DFT results

| Compound | Symmetry | Case | Functional | Remark | Result | experimental value |
|---|---|---|---|---|---|---|
| Sb1 V2 | I4/mmm, No. 139 | - | WC | - | electronic density of states near the Fermi level (within about 0.2 eV) 1.002 states/eV per atom; ⟨vF⟩ 3.072 10⁵ m/s | - |
| 2H-TaS2 | - | +2.4% [1-100] uniaxial strain | GW (G0W0@PBE) | - | electronic density of states near the Fermi level (within about 0.2 eV) 0.736 states/eV per atom | - |
| CaInSeS | R3m | - | DFT (PBEsol) | - | electronic density of states near the Fermi level (within about 0.2 eV) 0.707 states/eV per atom; ⟨vF⟩ 2.390 10⁵ m/s | - |
| CaPd2SiP | I4mm | - | HSE03 | - | electronic density of states near the Fermi level (within about 0.2 eV) 0.340 states/eV per atom | - |
| L12 TiPd3 | - | -3.6% [111] uniaxial strain | rSCAN | - | electronic density of states near the Fermi level (within about 0.2 eV) 0.517 states/eV per atom; ⟨vF⟩ 2.335 10⁵ m/s; ΔE vs. the undeformed cell 19.54 meV per atom; uniaxial stress (tension positive) -11.47 GPa | - |
| Ca2 Co2 Cu1 O5 | Amm2, No. 38 | (001) biaxial strain, ε = +2% | r2SCAN meta-GGA | doubtful: the run may have ended in a false, metastable or unconverged electronic or spin state | electronic density of states near the Fermi level (within about 0.2 eV) 0.405 states/eV per atom; spin polarization near the Fermi level -69.39 %; maximum atom-resolved spin moment 2.298 Bohr magnetons; ΔE vs. the undeformed cell 14.77 meV per atom; average of the two in-plane principal stresses (tension taken as positive) 1.349 GPa | - |
| Cd1 O1 Zr3 | Cmcm, No. 63 | - | r²SCAN+rVV10 | - | electronic density of states near the Fermi level (within about 0.2 eV) 0.560 states/eV per atom | - |
| Ag1 Co4 Ni3 | P3m1, No. 156 | (0001) biaxial strain, ε = -0.75% | BEEF-vdW | - | electronic density of states near the Fermi level (within about 0.2 eV) 1.111 states/eV per atom; spin polarization near the Fermi level -71.53 %; maximum atom-resolved spin moment 1.735 Bohr magnetons; ΔE vs. the undeformed cell 1.678 meV per atom; average of the two in-plane principal stresses (tension taken as positive) -2.967 GPa | - |
| UBiTe | P4/nmm | +3% biaxial strain in the (001) plane | rVV10 | - | electronic density of states near the Fermi level (within about 0.2 eV) 1.513 states/eV per atom; spin polarization near the Fermi level 86.05 %; maximum atom-resolved spin moment 2.606 Bohr magnetons; ΔE vs. the undeformed cell 22.67 meV per atom; average of the two in-plane principal stresses (tension taken as positive) 3.563 GPa | - |
| Co2Pt3Ni2 | I4mm | +2.4% uniaxial strain along [110] | HSE06 hybrid DFT | - | electronic density of states near the Fermi level (within about 0.2 eV) 0.365 states/eV per atom; spin polarization near the Fermi level -30.37 %; maximum atom-resolved spin moment 2.466 Bohr magnetons; ΔE vs. the undeformed cell -6.637 meV per atom; uniaxial stress (tension positive) 1.962 GPa | - |
| FeIr2Ga | Fm-3m | at 6 GPa | LAK | - | electronic density of states near the Fermi level (within about 0.2 eV) 0.506 states/eV per atom; ⟨vF⟩ 3.418 10⁵ m/s; spin polarization near the Fermi level -12.25 %; maximum atom-resolved spin moment 3.484 Bohr magnetons | - |
| Pt1 S1 | P63mc, No. 186 | - | DFT-LDA | - | electronic density of states near the Fermi level (within about 0.2 eV) 0.650 states/eV per atom; ⟨vF⟩ 4.370 10⁵ m/s; energy relative to the P42/mmc phase 421.7 meV per atom | - |
| epsilon-Cu3Sn | Pmmn | +2.4% uniaxial strain along [010] | TPSS | - | electronic density of states near the Fermi level (within about 0.2 eV) 0.260 states/eV per atom | - |
| Ti4 W5 | P-3m1, No. 164 | - | LDA (VWN) | - | electronic density of states near the Fermi level (within about 0.2 eV) 1.276 states/eV per atom | - |
| MnFe2Co4Ni2 | P3m1 | on the lattice of MnFe2Co4Pd2 | r2SCAN meta-GGA | - | electronic density of states near the Fermi level (within about 0.2 eV) 0.783 states/eV per atom; spin polarization near the Fermi level -60.64 %; maximum atom-resolved spin moment 3.249 Bohr magnetons | - |
| Fe3 Mg1 O4 | Pm-3m, No. 221 | parallel spin configuration | SCAN+rVV10 | - | electronic density of states near the Fermi level (within about 0.2 eV) 0.659 states/eV per atom; spin polarization near the Fermi level -100 %; maximum atom-resolved spin moment 3.668 Bohr magnetons | - |
| Bi1 Se2 | R-3m, No. 166 | - | r2SCAN meta-GGA | - | electronic density of states near the Fermi level (within about 0.2 eV) 0.812 states/eV per atom | - |
| InGeP | R3m | on the lattice of NaGeP | TPSS | - | electronic density of states near the Fermi level (within about 0.2 eV) 0.334 states/eV per atom; ⟨vF⟩ 8.106 10⁵ m/s | - |
| Cu1 Fe1 Ga2 Ir2 Ti2 | P-4m2, No. 115 | - | PBEsol+SOC | - | electronic density of states near the Fermi level (within about 0.2 eV) 0.499 states/eV per atom; maximum atom-resolved spin moment 1.196 Bohr magnetons; largest orbital moment magnitude on any atom 0.015 Bohr magnetons | - |
| C3 Hf3 N1 Nb1 | Amm2, No. 38 | lattice fixed to that of Hf3ZrC3N | DFT-LDA | - | electronic density of states near the Fermi level (within about 0.2 eV) 0.291 states/eV per atom | - |
| Ga2 Mo1 Zr2 | P4/mbm, No. 127 | - | r2SCAN meta-GGA | - | electronic density of states near the Fermi level (within about 0.2 eV) 0.565 states/eV per atom | - |
| hexagonal close-packed Al | - | +1.8% shear deformation between [0001] and [11-20] | HSEsol | - | electronic density of states near the Fermi level (within about 0.2 eV) 0.357 states/eV per atom; ⟨vF⟩ 16.60 10⁵ m/s | - |
| Mn3Pt | Pm-3m | spins parallel | TM | doubtful: the cell isn't fully relaxed | electronic density of states near the Fermi level (within about 0.2 eV) 1.126 states/eV per atom; ⟨vF⟩ 3.563 10⁵ m/s; spin polarization near the Fermi level 13.41 %; maximum atom-resolved spin moment 0.942 Bohr magnetons | Mn3Pt (Pm-3m): ordered moment 3 μB (for Mn, give or take 0.3, at 77 K, by neutron diffraction, on a powder) |
| Cu3 Mo4 | Fmmm, No. 69 | +2.4% [001] uniaxial strain | r2SCAN meta-GGA | - | electronic density of states near the Fermi level (within about 0.2 eV) 0.627 states/eV per atom; ΔE vs. the undeformed cell 3.563 meV per atom; uniaxial stress (tension positive) 3.355 GPa | - |